[HSE06] CuBr (No. 225): calculated Eg (direct) = 3.71 eV [lab value: CuBr (zincblende, F-43m): band gap = 3.1 eV (low-temperature data where available)]
[PET-OMat, anharmonic (SCPH), static frequency at 300 K, on a structure that the potential relaxed and DFT didn't] LaAuSn (No. 186), temperature: 300: static frequency of the lowest Γ-point optical phonon at 300 K from SCPH with a machine-learned potential = 23 1/cm
[r²SCAN+U+rVV10] KCrPO4 (No. 43): atomic volume = 12 A^3/atom
[r2SCAN] CsMn4AsS3 (No. 38): net magnetization = 0.0 μB per atom
[HSE06] NaCl3 (No. 7): calculated energy band gap = 3.9 eV
[r2SCAN] BaRuSi (No. 129): ΔEf = -0.6 eV per atom
[r²SCAN+rVV10] Ho3ScS6 (No. 146): atomic volume = 24 A^3/atom
[r²SCAN+rVV10] RbKIn2Se4 (No. 124): atomic volume = 29 A^3/atom
[r²SCAN+rVV10] CoGaS3 (No. 36): atomic volume = 21 A^3/atom
[r²SCAN+rVV10] BaCdSb2 (No. 139): net magnetization = 0.0 μB per atom
[PBE] Heusler Ni2CuSn: net magnetization = 0.0 μB per atom
[r2SCAN] K2NiSe2 (Ibam): atomic volume = 29 A^3/atom
[r2SCAN] CaRu2Ge2 (No. 129): net magnetization = 0.0 μB per atom
[rev-vdW-DF2] S8O (No. 29): net magnetization = 0.0 μB per atom
[HSE06] KAlO2 (No. 122): calculated Eg (direct) = 5.75 eV, calculated density = 2.82 g/cc, ΔE vs. competing phases = -143 meV/atom
[r2SCAN] NaZn2InSe4 (No. 82): atomic volume = 26 A^3/atom
[HSEsol] FrTlGeBr6 (No. 216): net magnetization = 0.0 μB per atom
[PBE] Cs2KMoF6 (No. 225): calculated Eg (direct) = 2.20 eV
[r2SCAN] Ca3Ni2Be2P4 (No. 164): ΔEf = -0.9 eV per atom
[PBE] GdRu6SnB2 (P4/mmm): net magnetization = 0.7 μB per atom
[r²SCAN+rVV10] LiGa2IBr6 (No. 5): net magnetization = 0.0 μB per atom
[PBEsol+DMFT at 600 K, paramagnetic] Na2FeO3 (No. 2): largest instantaneous local magnetic moment along one axis from DMFT = 3.98 μB, largest long-lived local moment along one axis in paramagnetic DMFT = 3.9 μB, DMFT band gap in the paramagnetic phase = 0.9 eV
[r2SCAN] Zr4TcB2As (No. 38): ΔEf = -0.7 eV per atom
[r²SCAN+rVV10] ReCl5 (No. 15): maximum on-site magnetic moment = 1.07 μB, saturation magnetic polarisation Js = 0.00 T, energy by which FM order is favored over the best competing order = -4.1 meV per magnetic atom
[an optimally tuned hybrid (PBE-based, with a spin-orbit correction)] CsLi3Te2 (No. 129): offset of the lowest direct gap above the band gap, calculated with the optimally tuned hybrid = 0.00 eV
[r2SCAN] Ca2YCuS4 (No. 12): atomic volume = 22 A^3/atom
[AFQMC on cohesion (with the RPA's size correction)] AgAsO3 (No. 148): auxiliary-field QMC cohesive energy E_coh = 3.88 eV per atom, fraction of the cohesive energy due to electron correlation = 59 %
[PBEsol, quasi-harmonic to first order] CsKSrWO5 (P4/nmm): average linear thermal expansion coefficient at 300 K (PBEsol) = 17.4 ppm/K, average αL (PBEsol, 300–1000 K) = 18.4 ppm/K, average Grüneisen parameter at 300 K (PBEsol) = 1.35, αV BT (300 K, PBEsol) = 2.68 MPa/K
[r2SCAN] Cs2TlVF6 (No. 225): atomic volume = 20 A^3/atom [lab value: volume = 19.68 Å³/atom (diffraction)]
[r²SCAN+rVV10] W2O3Cl4 (No. 12): atomic volume = 20 A^3/atom
[LDA] HfOsSi (No. 189): calculated density = 13.96 g/cc, DOS(EF) = 0.38 per eV per atom
[r²SCAN+rVV10] HgNO3 (No. 14): crystal lattice energy = 211.4 kJ mol⁻¹